First-principles data

| formula | symmetry | system | method | remark | result | expt. |
|---|---|---|---|---|---|---|
| Pt-Ni compound PtNi2 | Cmcm, orthorhombic | - | MS-B86bl | doubtful: it includes the strain energy of another functional's geometry | formation energy -0.10 eV per atom | - |
| magnesium germanium arsenide | I-42d, tetragonal | - | evGW0@r²SCAN | - | calculated widest gap near the Fermi level 1.424 eV; calculated gap between filled and empty levels 1.424 eV | - |
| lanthanum platinum germanide (LaPtGe3) | P2/m, monoclinic | (100) facet, 12.7 Å thick layer | HSE | - | calculated band gap 0.00 eV | - |
| Sc-Pd-Ag compound ScPd5Ag2 | - | (100)-oriented slab, ~8 Å slab cut parallel to the {110} planes of the tetragonal parent structure | HSE | - | work function 4.51 eV | - |
| Mg-Ag-Al compound Mg3Ag2Al7 | R-3m, rhombohedral | Ge on the Al site (Ge_Al) (7-fold site), 1-in-28 replacement | HSE | doubtful | density of states within about 0.4 eV of the Fermi level 0.279 states/eV per atom | - |
| cesium silver gold telluride (Cs2AgAuTe2) | P-6m2, hexagonal | - | DFT-LDA | - | calculated band gap 0.00 eV | - |
| Sr-Pt-Al compound SrPtAl6 | P4/mmm, tetragonal | Pd on the Pt site (Pd_Pt), 1-in-4 replacement | r²SCAN | - | density of states within about 0.4 eV of the Fermi level 0.271 states/eV per atom | - |
| rubidium sodium ruthenium oxide (Rb3NaRu2O8) | P-3m1, trigonal | neutral interstitial Rb (Rb_i), 28 atoms per supercell | PBEsol+DMFT | - | largest lasting moment of a d shell in the paramagnet 1.444 μB; largest instantaneous moment of a d shell 2.059 μB | - |
| aluminum antimonide(001) slab | P42/mnm, tetragonal | 10.9 Å thick layer | r²SCAN+D3(BJ) | - | surface energy 0.65 J/m² | - |
| ZrSn4S10 | C2/m | sheet, 2 layers | r²SCAN+D3(BJ) | - | electron affinity 5.68 eV | - |
| Mn-Fe-Pd-Ni compound MnFe2PdNi2 | P4mm, tetragonal | - | GGA-PBEsol | - | lowest optical phonon at the zone centre (negative if imaginary) 95.29 cm⁻¹ | - |
| V-Pt compound V2Pt | Fmmm, orthorhombic | - | MEAM (force field) | - | shear modulus (Hill average) 86.27 GPa; Young's modulus (Hill average) 225.5 GPa; elastic constant C11 548.4 GPa; elastic constant C12 105.2 GPa; elastic constant C13 104.9 GPa; elastic constant C33 207.2 GPa | - |
| NaO2Cl(100) slab | C2/c, monoclinic | 8.7 Å thick layer | GGA-PBEsol | - | electron affinity 2.52 eV | - |
| β-RbCO2(010) slab | - | 16.9 Å thick layer | GGA-PBEsol | - | work function 3.84 eV | - |
| barium indium gallium oxide (Ba2InGaO5) | Ima2, orthorhombic | Cd on the Ga site (Cd_Ga), 1-in-4 replacement | HSE | doubtful: it includes the strain energy of another functional's geometry | substitution energy 4.98 eV | - |
| chromium diarsenide | Pnn2, orthorhombic | neutral O interstitial (O_i), 36 atoms per supercell | GGA-PBEsol | - | calculated gap between filled and empty levels 0.000 eV | - |
| tin bismuth telluride (Sn4BiTe5) | I4/m, tetragonal | (110) facet, 14.1 Å thick layer | BEEF-vdW | doubtful: it includes the strain energy of another functional's geometry | surface energy 0.28 J/m² | - |
| In5P2Sb3(010) slab | Immm, orthorhombic | 8.7 Å thick layer | BEEF-vdW | - | work function 4.74 eV | - |
| Mn-Fe-Co compound MnFe2Co3 | Cmmm, orthorhombic | - | GGA-PBEsol | - | calculated band gap 0.00 eV | - |
| B5N2P2As | I-4m2 | Zn substituting for B (next to 2 N), 1 in 25 | r²SCAN+D3(BJ) | - | substitution energy 0.40 eV | - |
| Nb-Mn compound Nb8Mn | I4/mmm, tetragonal | (100) facet, 14.5 Å thick layer | optB88-vdW | - | work function 3.36 eV | - |
| KOsOCl4 | P-1 | - | r²SCAN+D3(BJ) | - | volume 22.0 Å³ per atom | - |
| titanium aluminum carbide (Ti3AlC) | Pm-3m, cubic | - | MS-B86bl | - | density of states within about 0.4 eV of the Fermi level 0.644 states/eV per atom | - |
| strontium nickelate | R-3m, rhombohedral | - | GGA-PBEsol | - | volume 10.8 Å³ per atom | - |
| β-tellurium trioxide | - | Ru on the Te site (Ru_Te), 1-in-8 replacement | HSE | doubtful | calculated widest gap near the Fermi level 1.140 eV | undoped TeO3 (VF3-type rhombohedral (phase I, beta-TeO3), R-3c): band gap 3.25 eV (powder) |
| barium strontium tin telluride (BaSrSnTe3) | C2, monoclinic | - | HSE | - | volume 38.6 Å³ per atom | - |
| Sc-Mo-Al compound Sc4MoAl3 | I4/mmm, tetragonal | - | DFT-LDA | - | density of states within about 0.4 eV of the Fermi level 0.716 states/eV per atom | - |
| Ni-Ag-Sn compound Ni2AgSn4 | R-3m, rhombohedral | Cu on the Ni site (Cu_Ni), 1-in-8 replacement | GGA-PBEsol | - | lattice constant a 4.225 Å; lattice constant c 26.68 Å; mean distance from the doped site to its 8 nearest neighbours 2.689 Å; change in volume per atom 0.890 % | - |
| iron cobalt germanide (Fe6CoGe) | R-3m, rhombohedral | Cr on the Fe site (Cr_Fe) (next to 3 Co, 10 Fe and 1 Ge), 1-in-24 replacement | r²SCAN-L | doubtful: it includes the strain energy of another functional's geometry | substitution energy 0.78 eV | - |
| Rb2AgRhCl6 | P-3m1 | (10-10) surface, 12.0 Å film | PET-OMat-S+D3(BJ) (machine-learned potential) | - | surface energy 0.20 J/m² | - |
| Ta-W-Mo compound TaW2Mo3 | P4/mmm, tetragonal | Ti on the Ta site (Ti_Ta), 1-in-4 replacement | HSE | - | density of states within about 0.4 eV of the Fermi level 0.393 states/eV per atom | - |
| Hf2ZrSnSe7S | Cm, monoclinic | - | r²SCAN+rVV10 | - | density of states within about 0.4 eV of the Fermi level 0.173 states/eV per atom; energy of mixing from Hf2ZrSnSe8 and Hf2ZrSnS8 in the C2/m structure -2.950 meV/atom | - |